Calculated properties

ordered Sn₀.₅Ge₀.₂₅Si₀.₂₅O₂ (Cmmm)
functional: PBE
remark: doubtful
low-frequency dielectric constant: 14.2

Ti2CO2 (I-4m2)
functional: PBE+D3(BJ)
remark: doubtful
low-frequency dielectric constant: 19.3

wurtzite ZnSe (P6₃mc)
functional: PBE
remark: doubtful
low-frequency dielectric constant: 10.5
measured: ZnSe (cubic): static permittivity = 9.12 (same clamped and unclamped)

ordered PbZr₀.₅Ti₀.₅O₃ (P4mm)
functional: PBE
low-frequency dielectric constant: 153.4
measured: PbZr0.5Ti0.5O3 (tetragonal perovskite, mainly c-axis oriented, slight rhombohedral content, P4mm): static permittivity = 250 (film, along c, 300 K, LCR meter)

AgAlTe₂ (I4̄2d), +1.5% biaxial strain in the (001) plane
functional: PBE
remark: doubtful
low-frequency dielectric constant: 11.1

ordered K₀.₅Na₀.₅LiSe (P4mm), -1% biaxial strain in the (001) plane
functional: PBE
low-frequency dielectric constant: 11.4

TiO₂ (Pnma)
functional: PBE
low-frequency dielectric constant: 14.5
measured: TiO2 (rutile, P42/mnm): static permittivity = 104

WN₂ (Fd3̄m), +4.5% uniaxial strain along [001]
functional: PBE
remark: doubtful
low-frequency dielectric constant: 33.5